Simulation summary

tetragonal Hf$_3$SnO$_8$ (I$\bar{4}$2m) by GGA-PBEsol => static k value 74.1; vs observed: Hf3SnO8 (alloy, Pbcn): static permittivity = 13 (dielectric measurement)
half-Heusler LiInSn by PBE+D3(BJ) (remark: doubtful) => electronic density of states near the Fermi level (within about 0.2 eV) 0.063 states/eV per atom
tetragonal TaNbO$_5$ (I4mm) by GGA-PBE => ΔE$_f$ -2.68 eV per atom
monoclinic Ti$_4$Fe$_2$O (C2/m) by GGA-PBE (remark: doubtful) => a-axis lattice constant 4.455 Å, b 9.395 Å, lattice parameter c 4.453 Å, theoretical density 5.697 g/cm³, mean nearest-neighbour distance 2.009 Å, lattice parameter β (conventional cell) 93.39 °
SnGeSSe, sheet, -1% uniaxial strain along a shortest lattice vector by WC => m$_e$* 0.17 m_e
orthorhombic NbWO$_4$ (Cmmm) by r2SCAN+D3(BJ) => theoretical electronic band gap 0.00 eV
Cd2ZnN2 (I4/mmm) by GGA-PBEsol => a-axis lattice constant 3.377 Å, lattice parameter c 12.69 Å, theoretical density 7.303 g/cm³, mean nearest-neighbour distance 2.064 Å, min. Zn–1NN distance 1.839 Å, distance from zinc to the furthest atom in its first coordination sphere 1.839 Å
rhombohedral In$_3$GaO$_6$ (R3), +2.4% shear strain between [0001] and [11-20] by HSE06@PBE => theoretical electronic band gap 2.61 eV
rhombohedral Nb$_7$Co$_6$ (R$\bar{3}$m), -0.75% biaxial strain in the (0001) plane by GGA-PBE => electronic density of states near the Fermi level (within about 0.4 eV) 1.113 states/eV per atom, strain energy 2.136 meV/atom, ⟨σ$_∥$⟩ (tension positive) -2.945 GPa
monoclinic CuC$_5$N$_3$H$_4$S (P2$_1$), at 4 GPa by PBE+D3(BJ) => volume per atom 9.8 Å^3/atom; vs observed: CuC5N3H4S (P21) at ambient pressure: volume = 12.08 Å³/atom (293 K, diffraction)
tetragonal Sr$_2$RuNbO$_6$ (I4/m), -0.75% biaxial strain in the (001) plane by HSE => net magnetic moment μ 0.10 μ_B/atom
rhombohedral InGaS$_2$ (R3m) by r2SCAN+D3(BJ) => volume per atom 23.7 Å^3/atom